Within PBE, half-Heusler ScAuSn in F-43m, No. 216 is found to have an atomic volume of 23.0 Å³ per atom. In the lab, it shows a volume of 22.04 Å³/atom (diffraction).

the platinum tin tungsten sulfide PtSnWS6 in P3m1, No. 156 was studied in rev-vdW-DF2, where its atomic volume equals 19.9 Å³ per atom.